Within LDA, the Ta-Pt compound TaPt (space group Pmma, #51) is found to have a volume per atom of 15.6 Å3/atom. Within HSE06, Ti4Bi2Sb5As (space group Amm2) (+1.2% biaxial strain in the (010) plane) is found to have a volume per atom of 21.6 Å3/atom. Within vdW-DF2, Bi8Te3S9 (space group Pm) is found to have a volume per atom of 31.9 Å3/atom. Within PBEsol, the cesium cadmium zinc phosphide Cs2CdZnP2 (space group P-6m2, #187) is found to have a volume per atom of 29.7 Å3/atom. LiMnBr4 (space group I-4) was studied in AM05, where its volume per atom equals 30.7 Å3/atom. Within PBEsol, SiSSe (space group Cc) is found to have a volume per atom of 23.6 Å3/atom. Within HSE12s, Zn2Sn2AsBiSb2 (space group C2) is found to have a volume per atom of 30.7 Å3/atom. Within HSE06, the lanthanum gold indium oxide LaAu2InO4 (space group P-3m1, #164) is found to have a volume per atom of 17.2 Å3/atom. Cs2K2ZnAs2 (space group R-3m) was studied in LDA, where its volume per atom equals 37.1 Å3/atom. CdZn2S3 (space group I-4m2) (+0.75% biaxial strain in the (001) plane) was studied in Stillinger-Weber (force field), where its volume per atom equals 21.5 Å3/atom. Measurements on TiPd3 (Pm-3m) find a volume of 13.94 Å³/atom (diffraction). Within EAM (force field), L12 TiPd3 is found to have a volume per atom of 15.7 Å3/atom. Ba2SrSeO6 (space group Fm-3m, #225) was studied in PBEsol, where its volume per atom equals 14.5 Å3/atom.